We ran GGA-PBE on Ga$_{3}$AlN$_{4}$ (No. 215) (+3% isotropic strain within the (110) plane) and found that its cell volume per atom is 12 Å³ per atom.

When rock-salt CsI is calculated with GW (G0W0@PBE), the calculated lowest direct bandgap is 5.977 eV. In the lab, CsI (Pm-3m) shows a band gap of 6.2 eV.

When Cd4HfSnO8 (P2/m) is calculated with HSE06@PBE, the calculated lowest direct bandgap is 2.406 eV.

We ran GLLB-SC on antifluorite Na$_{2}$S (No. 225) (+0.5% isotropic strain within the (001) plane) and found that its calculated lowest direct bandgap is 5.563 eV.

We ran r²SCAN on Ta$_{4}$AlTe$_{8}$ (No. 216) (remark: doubtful) and found that its DOS near E$_{F}$ (about ±0.4 eV) is 0.430 states/eV per atom.

When Y$_{3}$Si$_{6}$N$_{11}$ (No. 100) is calculated with DFT-LDA, the calculated lowest direct bandgap is 2.980 eV.

When Pd$_{2}$CoNi (No. 187) is calculated with SevenNet-0 (machine-learned potential), the second-order elastic constant C$_{44}$ is 41.86 GPa, the Poisson's ratio (Voigt–Reuss–Hill average) is 0.360, the aggregate compressional wave velocity V$_{P}$ is 4.669 km s⁻¹, the isotropic aggregate V$_{S}$ is 2.184 km s⁻¹ and the Debye temperature from elastic constants is 307.2 K.

When BN (No. 187) is calculated with PBE0@PBE, the calculated lowest direct bandgap is 6.557 eV. When BN (hexagonal (layered), P63/mmc) is measured, the smallest direct gap is 6.42 eV (film, 300 K, photocurrent excitation spectroscopy).

When Ti$_{3}$Nb$_{3}$C$_{4}$ (No. 156) is calculated with MACE-MPA-0 (machine-learned potential), the cell volume per atom is 13 Å³ per atom.

When NbMn2Al (Fm-3m) is calculated with WC, the magnetization M is 0.5 μB per atom.

When MoPt2-type VPt2 (Immm) (+1.2% biaxial strain in the (100) plane) is calculated with r²SCAN, the longest V bond length in the first coordination shell is 2.885 angstrom and the strain perpendicular to the (100) plane is -0.707 %.

When tetragonal BaTiO$_{3}$ (-1.5% isotropic strain within the (100) plane) is calculated with GW (G0W0@LDA), the calculated VBM–CBM gap is 3.4 eV. As measured, BaTiO3 (P4mm) has a band gap of 3.3 eV (n-type).

When Co$_{5}$Ni$_{2}$SiGe$_{3}$ (No. 187) (pressurized to 9 GPa) is calculated with r²SCAN, the magnetization M is 0.3 μB per atom.

When Pb$_{2}$Si$_{3}$C$_{4}$Ge (No. 156) (-0.75% isotropic strain within the (0001) plane) is calculated with rev-vdW-DF2, the strain perpendicular to the (0001) plane is 0.031 %.

We ran HSE06@PBE on ZrSi3O8 (P3) (+1.6% uniaxial strain along [0001], other dimensions held) and found that its calculated VBM–CBM gap is 6.7 eV.

We ran rSCAN on ScN (No. 216) (in the unit cell of InN) (remark: without LO-TO splitting) and found that its ω$_{max}$(Γ) is 437 1/cm. Experiment gives ScN (Fm-3m) a highest zone-centre phonon of 340.7 cm⁻¹ (film, spectroscopic ellipsometry).

When Sn$_{3}$S$_{5}$Se (No. 156) is calculated with DFT-LDA, the heat of formation is -0.5 eV atom⁻¹.

When Pt$_{3}$PdGeSi$_{3}$ (No. 6) is calculated with GGA-PBE, the DOS near E$_{F}$ (about ±0.2 eV) is 0.237 states/eV per atom.

When HfMo$_{2}$Se$_{6}$ (No. 164) is calculated with rev-vdW-DF2, the volumetric mass density is 7.279 g/cm³, the mean NN distance is 2.594 angstrom, the lattice constant a is 3.471 angstrom, the c-axis length is 18.45 angstrom and the average Mo-site bond length (6 nearest neighbors) is 2.577 angstrom.

When MnCo3 (Pm-3m) is calculated with MEAM (force field) (remark: not the ground state), the energy relative to the Pmmm phase is -13.19 meV per atom.

When perovskite KNiF$_{3}$ (ε_[110] = +1.2%, uniaxial) is calculated with GGA-PBE, the magnetization M is 0.0 μB per atom.

We ran GGA-PBEsol on HfVO$_{4}$ (No. 113) and found that its lattice constant a is 4.683 angstrom, its c-axis length is 6.091 angstrom, its volumetric mass density is 7.294 g/cm³, its mean NN distance is 1.942 angstrom, its distance from hafnium to the closest atom in its first coordination shell is 2.051 angstrom and its longest Hf bond length in the first coordination shell is 2.110 angstrom.

When Si2GeSn (P-4m2) (-0.75% biaxial strain in the (001) plane) is calculated with GFN1-xTB (tight binding), the cell volume per atom is 25 Å³ per atom.

When a sheet of MoSe2 (-0.5% biaxial strain in its plane) is calculated with GGA-PBEsol, the CBM depth below vacuum is 3.8 eV.